{"compound": "Li₆In₅Ga", "space_group": "No. 156", "method": "SevenNet-0 (machine-learned potential)", "ΔEf [eV atom⁻¹]": -0.3}
{"compound": "Ta₃V₇Ge₆", "space_group": "No. 189", "method": "r2SCAN", "D(E) averaged from about 0.4 eV below to about 0.4 eV above EF [states/eV per atom]": 0.616}
{"compound": "YAl3O6", "space_group": "C2/m", "system": "-3.6% biaxial strain in the (001) plane", "method": "vdW-DF-cx", "remark": "doubtful", "harmonic mean of the directional hole effective masses [m_e]": 1.242}
{"compound": "ScBP₂", "space_group": "No. 164", "method": "r2SCAN", "volume per atom [Å³/atom]": 15}
{"compound": "NbWSe₄", "space_group": "No. 164", "method": "GFN1-xTB (tight binding)", "volume per atom [Å³/atom]": 18}
{"compound": "L10 NiFe", "system": "pressurized to 10 GPa", "measured": "Fe0.5Ni0.5 (alloy, Fm-3m) at ambient pressure: saturation moment per atom 1.56 μB (single crystal, 300 K, disordered, volume magnetization)", "method": "PBEsol", "magnetization M [μB/atom]": 1.5}
{"compound": "tiemannite (HgSe)", "system": "(001)-plane biaxial strain: +1.5%", "measured": "unstrained HgSe (F-43m): highest zone-centre phonon 133 cm⁻¹ (90 K, Raman scattering)", "method": "LDA", "remark": "without LO-TO splitting", "top zone-centre optical mode [cm^-1]": 133}
{"compound": "Mg₃ZnO₄", "space_group": "No. 221", "system": "[001]–[110] shear strain: +0.75%", "method": "PBEsol", "electron effective mass m* [m_e]": 0.27}
{"compound": "Al₄TeSeS₂", "space_group": "No. 156", "system": "pressurized to 6 GPa", "method": "GW (G0W0 from PBE)", "calculated smallest valence-to-conduction band gap at the same k-point [eV]": 2.277}
{"compound": "hcp Hf", "space_group": "P63/mmc", "measured": "volume 22.35 Å³/atom (diffraction)", "method": "PBE", "volume per atom [Å³/atom]": 22}
{"compound": "In₂Al₃NSb₄", "space_group": "No. 160", "method": "PET-MAD-S 1.6 (machine-learned potential)", "remark": "without LO-TO splitting", "top zone-centre optical mode [cm^-1]": 711}
{"compound": "Sn₂GeSi₅", "space_group": "No. 35", "method": "LDA", "remark": "doubtful: the gap is so narrow that the bands may be inverted", "harmonic mean of the directional hole effective masses [m_e]": 0.170}
{"compound": "Al₇N₂P₃As₂", "space_group": "No. 8", "system": "pressurized to 3 GPa", "method": "GFN1-xTB (tight binding)", "volume per atom [Å³/atom]": 18}
{"compound": "GeCdSeTe", "space_group": "No. 187", "method": "rev-vdW-DF2", "volume per atom [Å³/atom]": 32}
{"compound": "macedonite (PbTiO₃)", "system": "+2% biaxial strain in (110), no Poisson relaxation", "method": "PBEsol", "harmonic mean of the directional hole effective masses [m_e]": 0.525, "E_strain [meV atom⁻¹]": 6.628, "average in-plane stress (tensile positive) [GPa]": 4.051}
{"compound": "MgCu2GeTe4", "space_group": "I-4", "method": "PET-OMat-S (machine-learned potential)", "volume per atom [Å³/atom]": 29}
{"compound": "BaSrBi", "space_group": "No. 139", "system": "(001)-plane biaxial strain: +1%", "method": "PBEsol", "ε⊥ (normal to the (001) plane) [%]": -0.489}
{"compound": "YInGa2O6", "space_group": "P-3m1", "method": "PBE0", "calculated band gap Eg [eV]": 4.3}
{"compound": "NiAg₂In", "space_group": "No. 156", "system": "pressurized to 8 GPa", "method": "PBEsol", "D(E) averaged from about 0.2 eV below to about 0.2 eV above EF [states/eV per atom]": 0.509, "mean Fermi speed [10⁵ m/s]": 5.610}
{"compound": "CdBr₂", "system": "freestanding sheet", "method": "rSCAN", "EA [eV]": 3.8}
{"compound": "KCsClI", "space_group": "P4/mmm", "method": "PBEsol", "lattice parameter along the a axis [angstrom]": 5.142, "c [angstrom]": 6.856, "ρ [g cm⁻³]": 3.063, "average nearest-neighbor distance ⟨dNN⟩ [angstrom]": 3.428, "min. Cl–1NN distance [angstrom]": 3.428, "distance from chlorine to the furthest atom in its first coordination sphere [angstrom]": 3.636}
{"compound": "chalcopyrite MgSiN₂", "space_group": "No. 122", "measured": "MgSiN2 (wurtzite-type superstructure, orthorhombic, Pna21): band gap 5.6 eV (powder, X-ray absorption and emission spectroscopy)", "method": "PW91", "calculated band gap Eg [eV]": 3.5}
{"compound": "SiGe", "space_group": "No. 160", "method": "HSEsol", "calculated smallest valence-to-conduction band gap at the same k-point [eV]": 1.424}
{"compound": "Cu₂SeTe", "space_group": "No. 187", "system": "under uniaxial strain of +1.6% in the [0001] direction, other dimensions fixed", "method": "LDA", "min. optical phonon freq. at Γ (imag. as negative) [cm^-1]": 95.61}